DFT results

The (110) surface plane of Ti-Mn-Ru-Al compound TiMnRuAl in F-43m (6.3 Å thick) was studied in DFT-r2SCAN (remark: doubtful), where its density of states within about 0.2 eV of the Fermi level equals 0.678 states/eV per atom, its spin polarisation near the Fermi level equals 0.44 % and its largest spin moment on one atom equals 3.673 μB. Within HSE06+D3, α-V2O5 in Pmmn is found to have a volume of 13 Å³ per atom. In experiments on it, the volume is 12.80 Å³/atom (292 K, diffraction). Within SCAN+rVV10, Sn substituting for Ir in Mo3Ir in Pm-3n (1 in 8) is found to have a substitution energy of 1.0 eV. A substitutional Cu impurity at the Au site (CuAu) in gold difluoride in Cmce (site fraction 1/8) was studied in r²SCAN+D3(BJ) (remark: doubtful), where its substitution energy equals -2.8 eV. Within DFT-PBEsol, Zn3Y6Si2Ge in C2/m is found to have a bulk modulus of 75 GPa. titanium platinum silicide (Ti3Pt4Si4) in Immm was studied in HISS, where its volume equals 15 Å³ per atom. Within PET-MAD-S 1.6 (machine-learned potential), ZrTiN2 in P-3m1 is found to have a formation energy of -1.9 eV per atom. the Re-W-Ni compound ReW2Ni12 in I4/m was studied in HISS+SOC, where its density of states within about 0.4 eV of the Fermi level equals 0.476 states/eV per atom. Within DFT-PBEsol, barium manganese fluoride (BaMnF6) in R-3m is found to have a computed band gap of 2.3 eV. MgSiPAs in I212121 was studied in GLLB-SC, where its hole mass (harmonic mean over directions) equals 0.354 m_e. S substituting for O (4-fold site) in Sr2SnO4 in Cmce (1 in 16) was studied in DFT-r2SCAN, where its computed widest gap near the Fermi level equals 2.727 eV and its computed gap between filled and empty levels equals 2.727 eV. Experiment gives undoped Sr2SnO4 (Cmce) an optical gap of 4.6 eV (roughly, at an unstated temperature, by optical absorption). Within DFT-PBEsol, Cu2AgPSe4 in I-42m (remark: without LO-TO splitting) is found to have a highest zone-center phonon of 358 cm⁻¹. Nb substituting for Zr (next to 6 Hf and 6 Zr) in HfZr2 in P-62m (1 in 24) was studied in DFT-r2SCAN, where its lattice constant a equals 5.576 Å, its lattice constant c equals 5.116 Å, its mean distance from the doped site to its 12 nearest neighbours equals 3.163 Å and its change in volume per atom equals -0.704 %. Within LC-ωPBE, a substitutional Ga impurity at the Be site (GaBe) in strontium fluoroberyllate in P21/c (site fraction 1/8) is found to have a computed gap between filled and empty levels of 8.143 eV, a net spin moment of the cell of 1 μB and a largest spin moment on one atom of 0.173 μB. Within DFT (LDA), ZrNbSn2Te4Se4 in Pm is found to have a density of states within about 0.4 eV of the Fermi level of 0.417 states/eV per atom. The (100) surface plane of zirconium titanium germanide (Zr2Ti3Ge4) in P21/c (13.0 Å thick) was studied in SOGGA, where its density of states within about 0.2 eV of the Fermi level equals 0.773 states/eV per atom. A neutral vacancy on the Al sublattice (VAl) (next to 10 Al and 2 Ni) in Ni-Al compound NiAl7 in Fm-3m (64-atom simulation cell) was studied in HSE12 (remark: doubtful), where its density of states within about 0.4 eV of the Fermi level equals 0.365 states/eV per atom. Within optB88-vdW, a neutral native Au interstitial (Au_i) in Sr-Au-Al compound Sr2AuAl7 in P4mm (40-atom simulation cell) is found to have a density of states within about 0.4 eV of the Fermi level of 0.314 states/eV per atom. Within DFT-r2SCAN, a substitutional Mn impurity at the Cu site (MnCu) in Cu2AgPS4 in Pmn21 (site fraction 1/8) is found to have a lattice constant a of 7.639 Å, a lattice constant b of 6.289 Å, a lattice constant c of 6.272 Å, a mean distance from the doped site to its 4 nearest neighbours of 2.369 Å and a change in volume per atom of 1.999 %. Within DFT-r2SCAN, the (010) surface of PdZn5 in Amm2 (5.6 Å film) is found to have a work function of 4.4 eV. Within TM, manganese gold indium antimonide (MnAu7In2Sb2) in I4/mmm (remark: not the ground state) is found to have a density of states within about 0.4 eV of the Fermi level of 0.434 states/eV per atom, a spin polarisation near the Fermi level of -8.53 % and a largest spin moment on one atom of 4.166 μB. Zr2Co2Al in C2/m was studied in PBEsol+DMFT, where its largest lasting moment of a d shell in the paramagnet equals 0.129 μB, its largest instantaneous moment of a d shell equals 1.429 μB and its mass enhancement of the quasiparticles equals 1.156. Within DFT-PBEsol, CuAg3O4 in Fmmm is found to have a formation energy of -0.2 eV per atom. A neutral Al-on-In antisite in In2Al2P3As in Fmm2 (32-atom cell) was studied in DD-RSH-CAM, where its computed widest gap near the Fermi level equals 2.106 eV and its computed gap between filled and empty levels equals 2.106 eV. Within r²SCAN+rVV10, a neutral Fe-on-Nb antisite in TiNbFe4 in F-43m (24-atom cell) (remark: doubtful) is found to have a density of states within about 0.4 eV of the Fermi level of 0.778 states/eV per atom, a spin polarisation near the Fermi level of -3.94 %, a net spin moment of the cell of 33.7 μB and a largest spin moment on one atom of 3.196 μB. Within LDA (VWN), thenardite-type cadmium orthosilicate is found to have a computed band gap of 1.5 eV. The (11-20) surface of Sr2RhGa in R3m (8.6 Å film) was studied in DFT-PBEsol, where its computed band gap equals 0.0 eV. Mg substituting for Li in KLiCu2Br4 in I222 (1 in 4) was studied in MACE-MPA-0 (machine-learned potential), where its substitution energy equals 0.4 eV. Within DFT-r2SCAN, Sc3AsS2 in P-3m1 is found to have a lattice constant a of 3.752 Å and a lattice constant c of 9.164 Å. A substitutional Cl impurity at the Te site (ClTe) in titanium telluride (Ti5Te4) in I4/m (site fraction 1/12) was studied in DFT-PBEsol, where its density of states within about 0.4 eV of the Fermi level equals 0.790 states/eV per atom. Within DFT-r2SCAN, Hf substituting for In in zinc-blende InP in F-43m (1 in 16) is found to have a net spin moment of the cell of 0.926 μB and a largest spin moment on one atom of 0.382 μB. Within DFT (LDA), a sheet of Sc2S2BrI in Pmm2 (2 layers) (remark: doubtful) is found to have an electron affinity of 4.6 eV.